Zn$_{7}$Ge(SH)$_{8}$Cl$_{8}$ [#1] / DFT-r2SCAN / heat of formation: -0.8 eV/atom
ZnBeTe$_{2}$ [#31], (160) surface / DFT-r2SCAN / surface energy γ: 0.3 J/m^2
Ca(BF$_{4}$)$_{2}$ [#119] / DFT-r2SCAN / atomic volume: 12 Å3/atom; vs measured: Ca(BF4)2 (Pbca): volume = 12.56 Å³/atom (diffraction)
CsBaSr$_{2}$Ge$_{4}$ [#59] / DFT-r2SCAN / atomic volume: 32 Å3/atom